| Crystal | Space group | System | Method | Remark | Result | expt. |
|---|---|---|---|---|---|---|
| α-Rh2O3 | - | +1.5% (10-10) biaxial strain | DFT (PBE) | - | volume 11 Å3/atom | - |
| WGeSi | Amm2, #38 | uniaxially strained by +2% along [010], zero transverse strain | AM05 | - | strain energy per atom 7.666 meV/atom; uniaxial stress (+ tensile, − compressive) 8.598 GPa | - |
| Nb2SnO6 | P-3m1, #164 | - | DFT (PBEsol) | - | volume 11 Å3/atom | Nb2SnO6 (C2/c): volume 12.87 Å³/atom (diffraction) |
| ordered Zr0.5Ti0.5C | Pmmn, #59 | - | DFT (r2SCAN) | doubtful: it includes the strain energy of another functional's geometry | E_f -1.0 eV atom⁻¹ | - |